DFT results

wurtzite CdS in P63mc | optB88-vdW | formation enthalpy: -0.74 eV per atom; vs experimental value: formation enthalpy -161.9 kJ/mol (greenockite, 298.15 K)
Cd2Si2As3I3 in Cm | DFT (LDA) | formation enthalpy: -0.21 eV per atom
Nb4CO3 in Pmmm | SevenNet-0 (machine-learned potential) | formation enthalpy: -1.17 eV per atom
FeCoGa2 intermetallic in P21 | SevenNet-l3i5 (machine-learned potential) | formation enthalpy: -0.17 eV per atom
WTiCN in R3m | DFT-PBEsol | formation enthalpy: -0.82 eV per atom
Nb2TaRe intermetallic in P2/m | BLYP (remark: doubtful: it includes the strain energy of another functional's geometry) | formation enthalpy: -0.12 eV per atom
Ti2Si3C3Sn2 in R3m | MACE-MPA-0 (machine-learned potential) | formation enthalpy: 0.24 eV per atom
lanthanum niobium indium carbide (LaNbInC) in P63mc | SevenNet-0 (machine-learned potential) | formation enthalpy: -0.33 eV per atom
ordered Sb2S1.5Se1.5 in Pm | PBE+D3(BJ) | formation enthalpy: -0.32 eV per atom
tantalum tin selenide (Ta3SnSe6) in P63/mcm | DFT-PBE (remark: doubtful: it includes the strain energy of another functional's geometry) | formation enthalpy: -0.75 eV per atom
Ga5AlP3As3 in Pmm2 | DFT-PBEsol | formation enthalpy: -0.37 eV per atom
GaSb in P-6m2 | MACE-MPA-0 (machine-learned potential) | formation enthalpy: 0.14 eV per atom; vs experimental value: GaSb (F-43m): formation enthalpy -45.91 kJ/mol (298 K, tin solution calorimetry)
ordered TiS0.75Se1.25 in P3m1 | rev-vdW-DF2 | formation enthalpy: -1.28 eV per atom
ZrMoCSi in R3m | DFT-PBEsol | formation enthalpy: -0.46 eV per atom
D019 Ti3Sn in P63/mmc | PET-OMat-S (machine-learned potential) | formation enthalpy: -0.31 eV per atom
LaPdInGa intermetallic in Cmmm | revPBE (remark: doubtful: it includes the strain energy of another functional's geometry) | formation enthalpy: -0.66 eV per atom